| formula | space group | case | method | remark | result | expt. |
|---|---|---|---|---|---|---|
| GaAlO3 | R32 | neutral F_i, vs. pure elements, 40 atoms/cell | SevenNet-0+D3(BJ) (machine-learned potential) | - | defect formation enthalpy ΔHf 1.49 eV | - |
| Cd2Hg2ZnTe5 | R3m | - | rev-vdW-DF2 | - | arithmetic mean of the Voigt and Reuss shear moduli 11.50 GPa; VRH Young's modulus 31.09 GPa; stiffness matrix element C11 55.60 GPa; stiffness matrix element C12 28.41 GPa; stiffness matrix element C13 25.06 GPa | - |
| ZnSiO3 | C2/m | - | DFT-LDA | - | calculated VBM–CBM gap 2.77 eV | - |
| PbSO3 | P2_1/m | - | GGA-PBEsol | - | calculated widest gap in the density of states around EF 3.241 eV; calculated energy separation between the highest filled and lowest empty states 3.241 eV | - |
| CsSrBr3 | Pnma | (100) slab, 16.8 Å thick layer | GGA-PBEsol | - | ionization energy 6.65 eV | - |
| PdNiGe2 | Pmn2_1 | - | SevenNet-0 (machine-learned potential) | - | atomic volume 15.1 Å3/atom | - |
| CuAl | R-3m | (11-20) slab, 5.5 Å thick layer | PET-MAD-S 1.6 (machine-learned potential) | - | surface energy γ 1.38 J m-2 | - |
| Ge2HfSiN4O2 | P1 | - | GGA-PBE | doubtful: it includes the strain energy of another functional's geometry | enthalpy of formation -1.15 eV atom⁻¹ | - |
| ScZnAlO4 | R3m | neutral V_O (next to 3 Sc and 1 Zn), (0001) biaxial strain ε = -3% (indexed on the ordered crystal's axes), 28 atoms per cell | HSE06+D3(BJ) | - | calculated widest gap in the density of states around EF 3.236 eV; calculated energy separation between the highest filled and lowest empty states 3.236 eV | - |
| InGaAsSb | P3m1 | neutral In_Ga, vs. pure elements, 36 atoms/cell | GGA-PBEsol | - | defect formation enthalpy ΔHf 0.23 eV | - |
| W2GeSi3 | Amm2 | (010) slab, 6.9 Å thick layer | PW91 | - | D(E) averaged from about 0.2 eV below to about 0.2 eV above EF 0.688 states/eV per atom | - |
| PtPb4 | Ccce | - | MACE-MPA-0 (machine-learned potential) | - | atomic volume 28.6 Å3/atom | PtPb4 (P4/nbm): volume 26.55 Å³/atom (diffraction) |
| InGa2Al3P6 | P31m | - | GGA-PBE | - | direction-averaged hole mass mh (harmonic mean) 0.304 m_0; ΔH_mix relative to InAlP2 (P3m1) and GaAlP2 (P3m1) -4.766 meV per atom | - |
| ZrMoP | P-62m | (10-10) slab, 17.9 Å thick layer | GGA-PBE | doubtful: it includes the strain energy of another functional's geometry | surface energy γ 2.30 J m-2 | - |
| A15 Mo3Ga | Pm-3n | - | DFT-LDA | - | D(E) averaged from about 0.4 eV below to about 0.4 eV above EF 0.456 states/eV per atom | - |
| Zr2CN | C2/m | - | RPBE | doubtful: it includes the strain energy of another functional's geometry | enthalpy of formation -1.41 eV atom⁻¹ | - |